Formula	Symmetry	Case	experiment	Method	Remark	Longitudinal speed of sound in a polycrystal [km/s]	Transverse speed of sound in a polycrystal [km/s]	Elastic Debye temperature [K]
CoPtAs	F4̄3m	at the lattice parameters of CoNiAs	-	PET-OMat-S (machine-learned potential)	-	5.508	1.955	279.6
Fe2Al	P-3m1	-	-	r2SCAN	-	6.537	3.666	525.9
Sc₃CrN	Pm3̄m	-	-	PET-OMat-S (machine-learned potential)	not the ground state	7.259	3.853	495.5
LiNbIrAl	F4̄3m	-	-	vdW-DF-C09	-	5.866	3.298	448.8
Nb2MoRu	Fm-3m	-	-	PET-OMat-S (machine-learned potential)	-	5.998	3.090	405.1
ZrFeCoGa	F4̄3m	-	-	PET-OMat-S (machine-learned potential)	-	5.833	3.316	457.6
Zn₃CuSe₄	P4̄3m	-	-	SevenNet-0 (machine-learned potential)	-	3.966	1.789	211.0
LiMgPdPb	F-43m	-	-	MACE-MPA-0 (machine-learned potential)	-	3.372	1.779	224.5
half-Heusler LuNiSb	F4̄3m	-	longitudinal speed of sound 4.5 km/s (polycrystal, 295 K, ultrasonic pulse measurement), transverse speed of sound 2.585 km/s (polycrystal, 295 K, ultrasonic pulse measurement)	SevenNet-0 (machine-learned potential)	-	3.915	1.914	233.7
antiperovskite Sc3InN	Pm-3m	-	-	PET-OMat-S (machine-learned potential)	-	6.639	4.128	518.0
MgNbFeAl	F4̄3m	at the lattice parameters of MgNbRuAl	-	PET-OMat-S (machine-learned potential)	-	5.609	2.850	378.7
TaPd	R-3m	-	-	HSE06	-	4.347	1.928	255.3
YTaN₂O	Ima2	-	-	r2SCAN	-	6.522	3.513	504.1
Ni4CuIn	F-43m	-	-	MACE-MPA-0 (machine-learned potential)	-	4.941	2.420	346.4
LiHfRhSn	F4̄3m	-	-	MACE-MPA-0 (machine-learned potential)	-	4.813	2.607	340.3
Nb₄CuTe₈	F4̄3m	-	-	PET-OMat-S (machine-learned potential)	-	3.352	1.434	161.6
MnFe₅Ni₆	Cmmm	-	-	PBEsol	-	6.081	3.364	504.7
Co₇Ge	Fm3̄m	-	-	PET-OMat-S (machine-learned potential)	-	5.189	2.940	436.7
L12 CoNi₃	-	-	-	PBEsol	doubtful: the cell is unstable against strain in DFT	6.449	3.506	533.8
W₆PtAl	Pm3̄	-	-	r2SCAN	-	5.310	2.918	387.7
Hf₂CrIr	P4/mmm	-	-	PBEsol	-	4.246	2.106	276.6
NbCo₄Pt	F4̄3m	-	-	PBEsol	-	5.521	2.925	425.2
Na2LiCoH6	Fm-3m	-	-	PET-OMat-S (machine-learned potential)	-	6.016	3.685	586.8
TiFePd2	I4/mmm	-	-	PBEsol	-	5.720	3.072	425.2
Cu₃SbTe₄	P4̄3m	-	-	MACE-MPA-0 (machine-learned potential)	-	3.198	1.415	154.9
cubic CeO₂	-	-	longitudinal speed of sound 6.357 km/s (cubic fluorite, ceramic, ultrasonic time of flight in Paris-Edinburgh press), transverse speed of sound 3.39 km/s (cubic fluorite, ceramic, ultrasonic time of flight in Paris-Edinburgh press), Debye temperature 455 K (polycrystal, calorimetric, T^3 term of the heat capacity below 10 K)	PET-OMat-S (machine-learned potential)	-	6.187	3.181	444.4
TiMoMn4	F-43m	-	-	MACE-MPA-0 (machine-learned potential)	-	5.854	2.799	402.3